hcp Sc / WC / density of electronic states g(E) within roughly 0.4 eV on either side of the Fermi level 1.643 states/eV per atom
ordered W0.5Mo0.5 (space group Pmm2), substitutional zirconium impurity at the tungsten site (Zr_{W}) (site 3 of 4), site fraction 1/16 / PBEsol / ΔE_sub -0.24 eV
ordered W0.5Mo0.5S2 (space group P-3m1), neutral molybdenum on the tungsten site (Mo_{W}), supercell of 48 atoms / PBE+D3(BJ) / average outward breathing displacement of the defect's nearest neighbours -0.002 Å / greatest distance moved by any host atom 0.005 Å
C49 ZrSi2(001) surface, 3.7-Å-thick slab / PBEsol / calculated band gap Eg 0.00 eV; vs measured: bulk ZrSi2 (Cmcm): band gap 0 eV (metallic, no gap)
Pb4SnTeS4 (space group Cm) / PBEsol / average volume per atom 26.8 Å³ per atom
ordered Zr0.5Ti0.5Si(010) surface (space group Pmc2_1), 15.5-Å-thick slab / PBE / average nearest-neighbor distance ⟨dNN⟩ 2.535 Å / film thickness measured between the outermost atomic centers 14.51 Å / minimum nearest-neighbour distance 2.391 Å
La2Pt3AuSn2Si2 (space group C2) / LDA (remark: doubtful: it includes the strain energy of another functional's geometry) / mixing energy relative to La2Pt3AuSi4 and La2Pt3AuSn4 in the C2 structure 84.03 meV atom⁻¹
HfWO4(010) surface (space group Pmmm), 17.1-Å-thick slab / r²SCAN (remark: doubtful: it includes the strain energy of another functional's geometry) / surface formation energy 1.30 J/m^2
Sc3AlInN5 (space group P2/m) / PBEsol / average nearest-neighbor distance around In (CN = 6) 2.258 Å / average nearest-neighbor distance around Al (CN = 6) 2.155 Å
bcc Fe(001) surface, 9.9-Å-thick slab / r2SCAN+rVV10 / work function φ 3.81 eV; vs measured: work function 4.68 eV (bcc, single crystal, (001) face)
CdS(10-10) surface (space group P6_3mc), 7.3-Å-thick slab / WC / ionization potential (IP) 5.97 eV; vs measured: CdS (phase not stated): ionisation energy 7.26 eV (photothreshold)
Zr2PtNi(010) surface (space group P2_1/m), 4.2-Å-thick slab / PBE / calculated band gap Eg 0.00 eV
TiCu, (001) thin film, thickness ~12 Å, W replacing the outermost Ti atoms / r²SCAN / density of electronic states g(E) within roughly 0.2 eV on either side of the Fermi level 0.824 states/eV per atom
HfZrCl8 (space group P2) / PBE+D3(BJ) (remark: doubtful) / hole eff. mass (directional harmonic avg.) 1.992 m0
HfW (space group Cmmm), (100) surface, 8.3 Å film / PBEsol (remark: doubtful: it includes the strain energy of another functional's geometry) / surface formation energy 2.42 J/m^2
ordered Hf0.5Ti0.5O2 (space group Cm), substitutional nitrogen impurity at the oxygen site (N_{O}) (next to 1 Hf and 2 Ti), N doping level: 4.17% / PBE / net magnetic moment of the simulation cell (spin only) 1 μ_B / maximum site-projected spin moment 0.597 μ_B
CdZn2O3 (space group P3m1), neutral vacancy on the oxygen sublattice (V_{O}) (next to 3 Cd and 1 Zn), supercell of 24 atoms / PBE0@PBE / calculated maximum bandgap in the neighbourhood of the Fermi energy 2.378 eV / calculated E_LUMO − E_HOMO 2.378 eV
PdNiGeSi (space group Pmn2_1) / LDA / a 3.361 Å / b 5.517 Å / c-axis length 5.853 Å / mass per unit volume 8.134 g/cm³ / average nearest-neighbor distance ⟨dNN⟩ 2.355 Å / minimum nearest-neighbour distance 2.322 Å
ordered Sn0.375Si0.125Ge0.5 (space group P3m1), neutral vacancy on the tin sublattice (V_{Sn}) (site 3 of 3), 32-atom cell, μi = μi(pure element) / LDA (remark: doubtful: it includes the strain energy of another functional's geometry) / energy of formation 2.90 eV
Au, (111) film, about 9 Å thick, with Fe for the outermost Au / PBEsol / spin polarization near EF -57.84 % / maximum site-projected spin moment 3.224 μ_B
ordered GeS0.2Te0.8 (space group Cm) / LDA / hole eff. mass (directional harmonic avg.) 0.253 m0
TiS (space group P6_3/mmc) / PBE+rVV10L (remark: doubtful: it includes the strain energy of another functional's geometry) / enthalpy of formation -1.54 eV per atom; vs measured: formation enthalpy -269.8 kJ/mol (thermochemical tables of Kubaschewski et al.)
HfSnS4 (space group Imma), Ga substituting for Sn, 1 in 4 / PET-OMat-S+D3(BJ) (machine-learned potential) / ΔE_sub 0.58 eV
B1 InN(001) surface, 9.3-Å-thick slab / PBEsol / work function φ 4.31 eV
InH2F (space group P4/mmm), substitutional sulfur impurity at the fluorine site (S_{F}), site fraction 1/8 / r²SCAN / density of electronic states g(E) within roughly 0.4 eV on either side of the Fermi level 0.107 states/eV per atom
SnSSe (space group Cm), 2D sheet, layer number N = 1 / PBE+D3(BJ) / enthalpy of formation -0.36 eV per atom
ThWB4 (space group Cmmm), Ba substituting for Th, 1 in 4 / r²SCAN / density of electronic states g(E) within roughly 0.4 eV on either side of the Fermi level 0.229 states/eV per atom
TiPdSi2 (space group Pmn21) / PET-OMAD-S (machine-learned potential) / average volume per atom 14.1 Å³ per atom
ordered In0.5Ga0.5AlO3 (space group Cm), neutral vacancy on the aluminum sublattice (V_{Al}) (4-fold site), supercell of 30 atoms / r2SCAN+D3(BJ) / calculated maximum bandgap in the neighbourhood of the Fermi energy 2.235 eV / calculated E_LUMO − E_HOMO 0.296 eV
Co2NiSi6 (space group P-3m1), (11-20) surface, 5.6 Å film / PBEsol / surface formation energy 1.91 J/m^2
L12 MnNi3(111) surface (space group Pm-3m), 8.1-Å-thick slab / LDA / density of electronic states g(E) within roughly 0.2 eV on either side of the Fermi level 1.531 states/eV per atom / spin polarization near EF 0.03 % / maximum site-projected spin moment 3.247 μ_B
CoGa3(100) surface (space group P4_2/mnm), 15.7-Å-thick slab / LDA (remark: doubtful: it includes the strain energy of another functional's geometry) / surface formation energy 1.93 J/m^2